Computed values

ordered Ge<sub>0.5</sub>Si<sub>0.5</sub>C [P3m1], +2% (0001) biaxial strain, out-of-plane dimension fixed; PBE; energy relative to the unstrained cell: 14.02 meV/atom; mean in-plane stress, positive in tension: 9.576 GPa
SrBaRhO4 [I4mm]; PET-OMat-S (machine-learned potential); volume: 15 Å³ per atom
Ge<sub>2</sub>V<sub>2</sub>Te<sub>5</sub> [P-3m1]; LDA; density of states within about 0.2 eV of the Fermi level: 0.821 states/eV per atom; spin polarisation near the Fermi level: 95.69 %; largest spin moment on one atom: 2.436 μB
As4S3Te3 [R3m]; PBE+D3(BJ); density: 5.577 g/cm³; mean distance to the nearest neighbour: 2.690 Å; lattice constant a: 3.820 Å; lattice constant c: 55.06 Å; mean distance from the As site to its 6 nearest neighbours: 2.709 Å
HfSi [Cmmm], started as Cmmm; PET-MAD-S 1.6 (machine-learned potential); volume: 18 Å³ per atom [experiment: HfSi (Pnma): volume 16.97 Å³/atom (diffraction)]
intermetallic Ag<sub>3</sub>Zn [Pm-3m], cell parameters taken from Pt<sub>3</sub>Zn; PBEsol; density of states within about 0.2 eV of the Fermi level: 0.258 states/eV per atom; mean Fermi velocity: 12.24 10⁵ m/s
HgMgC<sub>2</sub>O<sub>6</sub> [R-3]; MACE-MPA-0 (machine-learned potential); volume: 11 Å³ per atom
CaTaO<sub>3</sub> (calcium tantalum oxide) [Pm-3m]; PBEsol; density of states within about 0.2 eV of the Fermi level: 0.226 states/eV per atom; shear modulus (Hill average): 58.18 GPa; Young's modulus (Hill average): 159.3 GPa; elastic constant C11: 428.5 GPa; elastic constant C12: 90.36 GPa; elastic constant C44: 22.89 GPa
InGaAl4N6 [P3m1], at 7.5 GPa; PBEsol; lattice constant a: 3.145 Å; lattice constant c: 15.38 Å; density: 4.745 g/cm³; mean distance to the nearest neighbour: 1.892 Å; shortest distance from N to its first shell of neighbours: 1.851 Å; longest distance from N to its first shell of neighbours: 2.043 Å
Hf2NbTi3C6 [C2/m], -3.6% biaxial strain in the (001) plane, other dimensions held; SCAN; density of states within about 0.4 eV of the Fermi level: 0.184 states/eV per atom
ordered Hf<sub>0.5</sub>Zr<sub>0.5</sub>Se<sub>2</sub>, 2D slab, uniaxial ΔL/L<sub>0</sub> = -2.4% along the in-plane direction orthogonal to a shortest lattice vector; HSEsol; electron affinity: 5.1 eV
Cd2SSe [R-3m], -0.8% biaxial strain in the (0001) plane; PBE+D3; volume: 21 Å³ per atom
Sr2ZrHfO6 [Amm2]; PBEsol; energy of formation: -3.4 eV per atom
ZnGeN<sub>2</sub> [P3m1], biaxially strained by +2.25% in the (0001) plane; PBEsol (remark: doubtful); shortest distance from N to its first shell of neighbours: 1.789 Å
ordered Ga<sub>0.5</sub>Al<sub>0.5</sub>Sb [P-4m2], +3% strain applied along the [110] axis; LDA; energy relative to the unstrained cell: 5.020 meV/atom; uniaxial stress, positive in tension: 1.955 GPa
LiCu<sub>4</sub>PAs<sub>2</sub> [P4/mmm], pressurized to 8 GPa; PBEsol; volume: 16 Å³ per atom
Sr3Nb2O8 [R-3m]; r²SCAN (remark: doubtful: the cell is unstable against strain in DFT); elastic constant C11: 107.3 GPa; elastic constant C12: 47.43 GPa; elastic constant C13: 72.49 GPa; elastic constant C33: 221.6 GPa; elastic constant C44: -7.64 GPa
SnGeSeTe [R3m]; PBE; elastic constant C13: 19.81 GPa; elastic constant C33: 34.50 GPa; elastic constant C44: 23.61 GPa; Poisson's ratio (Hill average): 0.232; longitudinal speed of sound in a polycrystal: 3.209 km/s; transverse speed of sound in a polycrystal: 1.897 km/s
cubic BaFeO<sub>3</sub>, ferromagnetic order; PBEsol; energy of formation: -2.0 eV per atom
Ti<sub>3</sub>CrN (titanium chromium nitride) [Pm-3m], pressurized to 1.5 GPa; SevenNet-0 (machine-learned potential); volume: 14 Å³ per atom
Lu<sub>2</sub>YSc<sub>3</sub>O<sub>9</sub> (lutetium yttrium scandium oxide) [P3m1], biaxially strained by -1.5% in the (0001) plane; PET-MAD-S 1.6 (machine-learned potential); volume: 12 Å³ per atom
B1 PbS, strained +1.2% in shear between [001] and [110]; PBE; mean distance to the nearest neighbour: 3.004 Å; shortest distance from Pb to its first shell of neighbours: 3.004 Å; longest distance from Pb to its first shell of neighbours: 3.004 Å
ordered SnS<sub>1.75</sub>Se<sub>0.25</sub> [P3m1]; PET-MAD-S 1.6+D3(BJ) (machine-learned potential); volume: 23 Å³ per atom
intermetallic CoAg<sub>2</sub>Al [P3m1], +1.5% strain applied along the [11-20] axis; PBEsol; net moment: 0.3 μB per atom